Compound & Symmetry & System & Functional & V/N [Å³/atom] & measured \\
\hline
Ge3Sn & P-4m2 & - & AM05 & 26 & - \\
rock-salt ScSe & Fm-3m & - & PBE & 20 & volume = 20.09 Å³/atom (diffraction) \\
zinc-blende AlAs & - & - & LAK & 24 & volume = 22.67 Å³/atom (diffraction) \\
TiSi2C3 & I-4m2, tetragonal & -1% isotropic strain within the (001) plane & PBEsol & 11 & - \\
BeHgS2 & P3m1 & - & PBEsol & 19 & - \\
TiVSiGe & Cmm2 & - & PET-OMAD-S (machine-learned potential) & 14 & - \\
intermetallic TiRu & R-3m, rhombohedral & - & PET-OMAD-S (machine-learned potential) & 14 & TiRu (Pm-3m): volume = 14.47 Å³/atom (diffraction) \\
intermetallic AuAgCd2 & Fm-3m, cubic & - & LDA & 17 & volume = 18.35 Å³/atom (diffraction) \\
lanthanum telluride (LaTe) & P63/mmc, hexagonal & - & r2SCAN & 35 & LaTe (Fm-3m): volume = 33.22 Å³/atom (diffraction) \\
zinc-blende GaSb & - & - & PBE & 30 & - \\
tungsten silicide (WSi) & P-6m2, hexagonal & - & AM05 & 15 & - \\
magnesium lead sulfide (MgPb3S4) & Pm-3m, cubic & - & LDA & 23 & - \\